DFT results

crystal; symmetry; case; functional; remark; mean atomic volume [Å3/atom]; experiment
PdPt3GeSi3; Pm; -0.8% biaxial strain parallel to (001); DFT-PBE; -; 15.6; -
NiAs-type aluminium arsenide; P6_3/mmc; -; DFT (r2SCAN); -; 18.1; AlAs (F-43m): volume = 22.67 Å³/atom (diffraction)
CaCuO2; P4/mmm; -4.5% biaxial strain in the (100) plane; PET-MAD-S 1.6 (machine-learned potential); -; 10.9; -
hexagonal trilithium phosphide; -; -0.5% biaxial strain parallel to (11-20); MACE-MPA-0+D3(BJ) (machine-learned potential); -; 13.5; unstrained Li3P (P63/mmc): volume = 14.63 Å³/atom (167 K, diffraction)
WNb4CN4; R3m; -; r2SCAN+rVV10; -; 10.7; -
Cs6OBr4; R-3c; -; PET-MAD-S 1.6 (machine-learned potential); -; 43.2; -
Sn2SSe; Amm2; under 1 GPa; DFT (LDA); -; 23.6; -
Ge5Si; P3m1; -; MACE-MPA-0 (machine-learned potential); -; 22.8; -
Ta2NaKS6; P4/mmm; under 2 GPa; r2SCAN+D3(BJ); -; 21.7; -
RuHfBa2O6; Fm-3m; under uniaxial strain of +0.75% in the [001] direction; MACE-MPA-0 (machine-learned potential); -; 14.1; -
Cd2AsCl; R3m; +2.4% biaxial strain parallel to (0001); DFT-PBE; -; 32.1; -
Ba2Mn2Sb2O; P63/mmc; +1% biaxial strain in the (0001) plane; DFT-PBEsol; -; 26.5; unstrained Ba2Mn2Sb2O (P63/mmc): volume = 27.50 Å³/atom (diffraction)
niobium monophosphide (NbP); I4_1md; -; optB88-vdW; -; 16.3; -
rock-salt stannous telluride; -; -; DFT-PBEsol; -; 31.1; volume = 31.45 Å³/atom (diffraction)
cubic cesium calcium tribromide; -; -; DFT-PBE; -; 38.3; -
GaInSeTe; R3m; +1.5% biaxial strain parallel to (0001); PBE+D4; -; 30.0; -
lead zirconate titanate 50/50 (Pb2ZrTiO6); Pmm2; under uniaxial strain of +2% in the [001] direction; PET-OMat-S (machine-learned potential); -; 14.5; -
Zn2Mg2S3Se; P3m1; -; PET-OMat-S (machine-learned potential); -; 22.5; -
Ni8CoFe2Mn; P4/mmm; under uniaxial strain of -3% in the [001] direction; PET-OMat-S (machine-learned potential); -; 11.0; -
Cd2PF; R-3m; -; PET-OMat-S (machine-learned potential); doubtful: it relaxed to a cell whose proportions differ from the given one's by over 8%; 19.2; -
ZrGeSi2O8; C2/m; +0.8% biaxial strain parallel to (001); DFT (r2SCAN); -; 9.5; -
NbSnS2Se2; P2/m; -2.4% biaxial strain in the (100) plane; PBE+D3(BJ); -; 21.8; -
NiPtRu2; P3m1; -; PET-OMat-S (machine-learned potential); -; 13.6; -
B2 ZnAu; -; -; PW91; -; 16.3; volume = 15.58 Å³/atom (diffraction)
ZnCdTe2; R3m; -2% biaxial strain parallel to (0001); bond-order (force field); -; 29.9; -
aluminum orthoniobate (AlNbO4); Pnc2; -1.5% biaxial strain parallel to (100); DFT-PBEsol; -; 9.9; -
scheelite-type NaO4I; I4_1/a; +1.5% biaxial strain parallel to (001); DFT-PBE; -; 15.3; unstrained NaO4I (I41/a): volume = 14.18 Å³/atom (diffraction)
AlGaInN3; Cc; under uniaxial strain of +0.8% in the [010] direction; PET-OMAD-S (machine-learned potential); -; 12.3; -
Ni4WNb3Si4; Pm; -1.6% biaxial strain parallel to (001); DFT-PBEsol; -; 12.8; -
Pt3Al; Pm-3m; -; LAK; -; 15.1; -
MgZn2O3; R3; at 15 GPa; SevenNet-0 (machine-learned potential); -; 11.2; -
Ba2BiNbO6; Pmm2; -; rVV10; doubtful; 18.0; -